Calculated properties

## MgSn3O4 in No. 107, atomically thin sheet, 2 monolayers
PBE+D3(BJ) results
cleavage energy Ecl: 0.5 J/m²

## CoNiGeSi (1 1 0) in No. 25, d_slab = 6.7 Å
r²SCAN+rVV10 results
remark: doubtful: the cell's symmetry or starting geometry may have kept it from a lower structure
density of states within about 0.2 eV of the Fermi energy: 0.663 states/eV per atom

## Zn2SnSiO6 in No. 146
LDA results
formation energy per atom: -2.1 eV per atom

## Ta2TiC3 in P-3m1, (10-10) surface, 10.8 Å film
PET-MAD-S 1.6 (machine-learned potential) results
specific surface energy: 4.1 J/m²

## CoNi3 (1 0 0) in No. 139, d_slab = 5.2 Å
PBEsol results
work function φ: 5.0 eV

## ordered Mg0.4Zn0.6O in No. 44, N incorporated on the O sublattice (N_{O}) (site 3 of 3), doped with 20% nitrogen
r²SCAN results
total spin moment ms of the cell: 1 μ_B

## TiGeN2O in No. 8
MACE-MPA-0 (machine-learned potential) results
compression modulus: 80 GPa

## TaIrSi2 (1 0 0) in No. 31, d_slab = 8.3 Å
LDA results
remark: doubtful: it includes the strain energy of another functional's geometry
specific surface energy: 1.7 J/m²

## PdNiSi2 (0 1 0) in No. 31, d_slab = 10.7 Å
PBEsol results
average distance from each atom to its closest neighbor: 2.329 Å
slab thickness d between the centres of the outermost atoms: 9.511 Å
closest atom–atom distance: 2.247 Å

## ScGaAl2Se6 in No. 146, neutral antisite Ga on the Al sublattice (Ga_{Al}) (site 1 of 2), 40-atom host supercell
HSE06 results
calculated largest Eg near the Fermi energy: 1.440 eV
calculated HOMO-LUMO energy gap ΔEHL: 1.440 eV

## Ta2N in No. 141
LDA results
calculated E_gap: 0.0 eV
measured: Ta2N (phase not stated): band gap 0 eV (metallic, no gap)

## ordered Cd0.5Hg0.5Te (11-20) in No. 156, d_slab = 9.2 Å
PBEsol+D3(BJ) results
ionization potential: 5.1 eV

## Mo2Re in No. 69
PBEsol results
a: 3.103 Å
lattice parameter b: 4.410 Å
cell length c: 13.23 Å
theoretical density: 13.87 g/cc
average distance from each atom to its closest neighbor: 2.689 Å
closest atom–atom distance: 2.689 Å

## Be6P2BiAs in No. 42
SevenNet-0 (machine-learned potential) results
VRH shear modulus G: 25.04 GPa
VRH-averaged elastic modulus E: 68.21 GPa
largest normal-mode wavenumber at the simulation cell's Brillouin-zone center: 581.3 cm-1
Poisson's ratio (Hill): 0.362
polycrystalline longitudinal elastic wave velocity vl: 5.123 km/s
isotropic aggregate VS: 2.382 km/s

## Pt2Si in Pnma, (010) surface, 5.5 Å film
PBEsol results
remark: doubtful
density of states within about 0.2 eV of the Fermi energy: 0.344 states/eV per atom

## B20 PtAl, Ga incorporated on the Al sublattice (Ga_{Al}), doped with 12.5% gallium
optB86b-vdW results
density of states within about 0.4 eV of the Fermi energy: 0.186 states/eV per atom

## stranskiite (CuZn2As2O8)
r²SCAN results
average volume per atom: 12 Å³ per atom
measured: volume 12.04 Å³/atom (diffraction)

## ordered Mg0.5Zn0.5Cl2 in No. 10, atomically thin sheet, 2 monolayers
PBE+D3 results
ionization potential: 7.9 eV

## Cd3AlGaSnO8 in Cm
PBE results
average volume per atom: 13 Å³ per atom

## PbScAlSnO6 in R3
SevenNet-0 (machine-learned potential) results
Debye temperature from elastic constants: 426.8 K

## rocksalt MgSe (1 1 0), d_slab = 11.7 Å
HSE06 results
calculated E_gap: 2.0 eV
measured: bulk MgSe (zinc blende, F-43m): band gap 4.05 eV (300 K)

## TiSiO4 in No. 31, As incorporated on the O sublattice (As_{O}) (next to 1 Si and 2 Ti), doped with 12.5% arsenic
BLYP results
total spin moment ms of the cell: 1 μ_B
highest spin moment of any atom: 0.399 μ_B

## ordered Ba0.5Sr0.5F2 (11-20) in No. 166, d_slab = 4.3 Å
HSE06@PBE results
ionization potential: 8.7 eV

## L12 Pt3Zn (1 1 1), d_slab = 4.5 Å
optB88-vdW results
work function φ: 5.5 eV

## monoclinic NaNiO2 (1 0 0), d_slab = 10.1 Å
optB88-vdW results
ionization potential: 5.4 eV

## Fe2O3 (0001) in No. 167, d_slab = 8.8 Å
PBE results
density of states within about 0.2 eV of the Fermi energy: 0.778 states/eV per atom
near-EF spin polarization: -99.09 %
highest spin moment of any atom: 3.553 μ_B

## In4GaP4As (0 1 0) in No. 8, d_slab = 6.2 Å
PBE+D3(BJ) results
ionization potential: 5.1 eV

## SiGeN2O in P21
HSE06@PBE results
calculated smallest direct gap: 5.058 eV

## Hf2ZrS2Se2Te2 in No. 5
rVV10 results
excess enthalpy over a mechanical mixture of C2 Hf3S2Se2Te2 and C2 Zr3S2Se2Te2: 0.431 meV per atom

## Bi3SbTe6 in Cm, sheet, 3 layers
PBE+D4 results
remark: doubtful
E_vac − E_CBM: 4.5 eV

## AgTaS3 in No. 63
optB88-vdW results
density of states within about 0.4 eV of the Fermi energy: 0.057 states/eV per atom

## ordered Mg0.5Zn0.5O in No. 166, neutral Li interstitial (Li_{i}), +2.4% biaxial strain in the (0001) plane (cubic {111}), 28-atom supercell, referenced to the pure elements
PBEsol results
formation energy: 2.3 eV